Calculated properties

the Hubbard-I limit (on PBEsol, with multiplets scaled to measurement) predicts that Tm2 Zn17 in No. 166 has a valency of the f-element ion within the Hubbard-I approximation of 3 and a Hubbard-I charge-transfer energy Δ_CT (filled bands → f shell) of 1.5 eV.
r2SCAN gives Rh1 Ru1 Ti6 in No. 200 a formation energy per atom of -0.35 eV per atom.
time-dependent LDA predicts that Cl6 Rb2 Se1 in No. 225 has an energy loss at the strongest EEL peak by time-dependent density functional theory of 22.8 eV.
r2SCAN predicts that Cr1 Mg1 N2 in No. 166 has a rigidity modulus of 137.3 GPa and a Young's modulus of 339 GPa.